Calculated properties

HSE06@PBE run on CaF2 in Fm-3m, +1% biaxial strain in the (001) plane, other dimensions held finished: computed band gap E_g = 9.05 eV; vs measured: unstrained CaF2 (Fm-3m): optical gap 11.2 eV (VUV reflectance)
PBE run on SnSi2O6 in C222, under 4 GPa finished: computed band gap E_g = 3.35 eV
PBE run on ordered Hf0.5Zr0.5SSe, freestanding sheet, biaxially strained in plane by +2% finished: computed band gap E_g = 0.99 eV
WC run on TiBa2O4 in I4/mmm, cell parameters taken from Ba2HfO4 finished: computed band gap E_g = 1.65 eV
PBEsol run on Ga3Sc2YN6 in Cm, cell parameters taken from YSc2In3N6 finished: computed band gap E_g = 1.01 eV
LAK run on SnGe3Se2Te2 in C2/m (remark: doubtful: so small a gap may close between the k-points) finished: computed band gap E_g = 0.02 eV
LDA run on ordered Mg0.5Zn0.5O in R3m, +1.5% (0001) biaxial strain finished: computed band gap E_g = 1.54 eV; vs measured: Mg0.5Zn0.5O (alloy): band gap 4.5 eV (film)
r2SCAN run on AlMoB MAB phase in Cmcm, under 10 GPa finished: computed band gap E_g = 0.00 eV; vs measured: AlMoB (Cmcm) at ambient pressure: band gap 0 eV (a metal, no gap)